At the PET-OMat-S (machine-learned potential) level, ZnSnPAs (Pmm2) (+1% uniaxial strain along [010], other dimensions held) (remark: without LO-TO splitting) shows a highest optical phonon frequency at Γ of 298 1/cm.
According to PET-OMat-S (machine-learned potential), PbAl2Te4 (I422) (remark: without LO-TO splitting) has a highest optical phonon frequency at Γ of 335 1/cm.
At the MEAM (force field) level, fluorite-type platinum dialuminide (No. 225) ((001) biaxial strain, ε = -2%) (remark: without LO-TO splitting) shows a highest optical phonon frequency at Γ of 363 1/cm.
According to DFT-PBE, ordered Cs0.5Na0.5Cl (No. 166) ((0001) biaxial strain, ε = +3%) (remark: without LO-TO splitting) has a highest optical phonon frequency at Γ of 147 1/cm.
At the DFT-PBE level, ordered LiTa0.5Nb0.5S3 (No. 146) ((0001) biaxial strain, ε = +1%) (remark: without LO-TO splitting) shows a highest optical phonon frequency at Γ of 439 1/cm.
At the LCBOP (force field) level, a two-dimensional structure of carbon (+2% in-plane uniaxial strain perpendicular to the shortest lattice vector, other dimensions fixed) (remark: without LO-TO splitting) shows a highest optical phonon frequency at Γ of 1471 1/cm.
At the PET-MAD-S 1.6 (machine-learned potential) level, GeHf5N8 (No. 82) (remark: without LO-TO splitting) shows a highest optical phonon frequency at Γ of 799 1/cm.
According to DFT-r2SCAN, CrB (Cmcm) (+2% uniaxial strain along [010], other dimensions held) (remark: without LO-TO splitting) has a highest optical phonon frequency at Γ of 825 1/cm.
According to PBE+D3(BJ), Janus SnSSe (P3m1) (+0.75% biaxial strain in the (0001) plane) (remark: without LO-TO splitting) has a highest optical phonon frequency at Γ of 301 1/cm.
According to DFT-PBEsol, ordered Hf0.25Zr0.25Ti0.5N (No. 47) (remark: without LO-TO splitting) has a highest optical phonon frequency at Γ of 625 1/cm.
According to DFT-PBEsol, Co3ZrB2 (No. 191) (ε_[11-20] = +1%, uniaxial) (remark: without LO-TO splitting) has a highest optical phonon frequency at Γ of 678 1/cm.
According to DFT-PBEsol, a sheet of SnBi2Te4 (remark: without LO-TO splitting) has a highest optical phonon frequency at Γ of 146 1/cm.
At the DFT-PBEsol level, ordered Mg0.25Cd0.5Zn0.25O (No. 156) (remark: without LO-TO splitting) shows a highest optical phonon frequency at Γ of 594 1/cm.
At the PBE+D3(BJ) level, ordered In0.5Ga0.5Se0.5Te0.5 (No. 187) (remark: without LO-TO splitting) shows a highest optical phonon frequency at Γ of 277 1/cm.
At the PET-OMat-S (machine-learned potential) level, PbInCo3S2 (No. 166) (remark: without LO-TO splitting) shows a highest optical phonon frequency at Γ of 398 1/cm.
At the DFT-PBE level, PbGe7 (No. 156) (remark: without LO-TO splitting) shows a highest optical phonon frequency at Γ of 256 1/cm.
According to SevenNet-l3i5+D3(BJ) (machine-learned potential), half-Heusler PdScSb ((110) biaxial strain, ε = +1.5%) (remark: without LO-TO splitting) has a highest optical phonon frequency at Γ of 218 1/cm.
At the DFT-PBEsol level, rock-salt ZrN (Fm-3m) (+3% uniaxial strain along [111]) (remark: without LO-TO splitting) shows a highest optical phonon frequency at Γ of 488 1/cm.
Experiment gives LiCl (Fm-3m) a highest zone-centre phonon of 201 cm⁻¹ (film, far-infrared transmission). According to BLYP, rock-salt LiCl (Fm-3m) (+2% uniaxial strain along [111], other dimensions held) (remark: without LO-TO splitting) has a highest optical phonon frequency at Γ of 101 1/cm.
At the DFT (LDA) level, MnFe2 (P-3m1) (-3% biaxial strain in the (0001) plane) (remark: without LO-TO splitting) shows a highest optical phonon frequency at Γ of 298 1/cm.
According to MACE-MPA-0 (machine-learned potential), InSc5N6 (No. 10) (remark: without LO-TO splitting) has a highest optical phonon frequency at Γ of 626 1/cm.
Experiment gives AgF (Fm-3m) a zone-centre TO phonon of 176 cm⁻¹ (low temperature). According to PBE+D3, rock-salt silver fluoride (remark: without LO-TO splitting) has a highest optical phonon frequency at Γ of 164 1/cm.
According to PET-OMat-S (machine-learned potential), ordered Ga0.75Al0.25As (No. 115) (+2% (001) biaxial strain, out-of-plane dimension fixed) (remark: without LO-TO splitting) has a highest optical phonon frequency at Γ of 350 1/cm.
Experiment gives SiO2 (rutile (stishovite), P42/mnm) a highest zone-centre phonon of 967 cm⁻¹ (Raman scattering). At the Vashishta (force field) level, beta-tridymite SiO2 (P63/mmc) (remark: without LO-TO splitting) shows a highest optical phonon frequency at Γ of 570 1/cm.
At the DFT-PBE level, GaIn2YO6 (No. 146) (remark: without LO-TO splitting) shows a highest optical phonon frequency at Γ of 585 1/cm.
According to WC, B1 scandium monoselenide (ε_[111] = +1.6%, uniaxial) (remark: without LO-TO splitting) has a highest optical phonon frequency at Γ of 239 1/cm.
According to MACE-MPA-0 (machine-learned potential), ordered PbS0.5Se0.5 (No. 166) (remark: without LO-TO splitting) has a highest optical phonon frequency at Γ of 179 1/cm.
According to PET-OMat-S (machine-learned potential), Co4Nb2TaTi (No. 38) (remark: without LO-TO splitting) has a highest optical phonon frequency at Γ of 264 1/cm.
At the PET-OMAD-S (machine-learned potential) level, HfW3O8 (No. 10) (remark: without LO-TO splitting) shows a highest optical phonon frequency at Γ of 723 1/cm.
According to DFT-PBE, GaLiAsCl (No. 24) (at p = 3 GPa) (remark: without LO-TO splitting) has a highest optical phonon frequency at Γ of 384 1/cm.
At the PBE+D3(BJ) level, Zn2SeS (P-4m2) (remark: without LO-TO splitting) shows a highest optical phonon frequency at Γ of 289 1/cm.
At the PET-OMAD-S (machine-learned potential) level, W6Ta (No. 69) (remark: without LO-TO splitting) shows a highest optical phonon frequency at Γ of 203 1/cm.